Calculated properties

Formula; Symmetry; System; Theory; Result; observed
Ba₂LaTaO₆; R-3; -; PBEsol; volume 15.9 Å³/atom; -
Ba2ScTaO6; Pmm2; +1.5% uniaxial strain along [100]; B3LYP; calculated band gap 2.89 eV; unstrained Ba2ScTaO6 (Fm-3m): band gap 4.66 eV (powder, diffuse reflectance)